Calculated properties

compound & symmetry & case & method & remark & result & observed \\
\hline
Heusler NbCo2Al & Fm-3m & - & DFT (LDA) & - & electronic DOS in a window of about ±0.4 eV centered on the Fermi energy 0.752 states/eV per atom; spin polarization ratio near the Fermi energy -3.80 %; maximum local spin moment 0.858 Bohr magnetons & ordered moment = 0.67 μB (for Co) \\
PtSSe & #166 & freestanding sheet, 1 layer & rVV10 & - & energy of cleavage 0.47 J m⁻² & - \\
GeSi13C2 & #8 & neutral Si-site vacancy (V_Si) (site 8 of 10), 32-atom cell & optB88-vdW & - & electronic DOS in a window of about ±0.4 eV centered on the Fermi energy 0.165 states/eV per atom & - \\
CuAl2O4 spinel & - & Re substituting for Al (Re_Al), 1 in 8 & AM05 & - & electronic DOS in a window of about ±0.4 eV centered on the Fermi energy 0.571 states/eV per atom; total spin moment per cell 0.008 Bohr magnetons; maximum local spin moment 0.003 Bohr magnetons & - \\
AuI & C2/m & sheet, 1 layer & r2SCAN+D3(BJ) & - & hole eff. mass (directional harmonic avg.) 0.391 mₑ & - \\
double perovskite Sr2CrNbO6 & - & - & DFT-PBEsol & not the ground state & net magnetization 0.30 μB/atom & - \\
InGaAsSb & #17 & neutral O interstitial (O_i), 32-atom cell & DFT-HSE06 & - & computed widest gap in the density of states around EF 0.450 eV; computed E_LUMO − E_HOMO 0.450 eV & - \\
K2IrBr6 (potassium iridium bromide) & #12 & - & DFT-HSE06 & - & maximum local spin moment 0.676 Bohr magnetons & - \\
HfTiS4 & C2/m & - & r2SCAN+D3(BJ) & - & cell volume per atom 20.7 Å^3/atom & - \\
Cr2ZrS4 (chromium zirconium sulfide) & #12 & (001)-oriented surface, 10.8 Å film & DFT-HSE06 & doubtful: it includes the strain energy of another functional's geometry & surface energy per unit area 0.25 J m⁻² & - \\
Y8Sb3Te4S & #166 & Sn substituting for Sb (Sn_Sb), 1 in 6 & HISS & - & electronic DOS in a window of about ±0.4 eV centered on the Fermi energy 0.349 states/eV per atom & - \\
Fr2KAlCl6 (francium potassium aluminum chloride) & #225 & - & N12-SX & - & computed lowest direct bandgap 6.108 eV & - \\
VW4Si3 (vanadium tungsten silicide) & #140 & (101)-oriented surface, 4.3 Å film & MACE-MPA-0 (machine-learned potential) & - & surface energy per unit area 2.06 J m⁻² & - \\
Zr2TiGeO8 & #65 & - & DFT-HSE06 & - & unit-cell parameter a 6.551 angstrom; length of lattice vector b 6.667 angstrom; unit-cell parameter c 6.192 angstrom & - \\
ScMoNi6 & Pmm2 & - & DFT-PBEsol & - & electronic DOS in a window of about ±0.4 eV centered on the Fermi energy 0.846 states/eV per atom & - \\
YCoBN & P4/nmm & neutral Co-on-Y antisite, 32-atom cell & DFT-PBEsol & doubtful: this method may have relaxed the cell to another structure than the given one & electronic DOS in a window of about ±0.4 eV centered on the Fermi energy 0.482 states/eV per atom; spin polarization ratio near the Fermi energy -9.01 %; total spin moment per cell 2.005 Bohr magnetons; maximum local spin moment 2.000 Bohr magnetons & - \\